First-principles data

ordered Mo0.5W0.5S2 in P-6m2, No. 187
functional: PBE0@PBE
calculated minimum direct energy gap: 2.925 eV
measured: Mo0.5W0.5S2 (alloy, 2H, P63/mmc): smallest direct gap 1.94 eV (80 K, reflectance spectroscopy)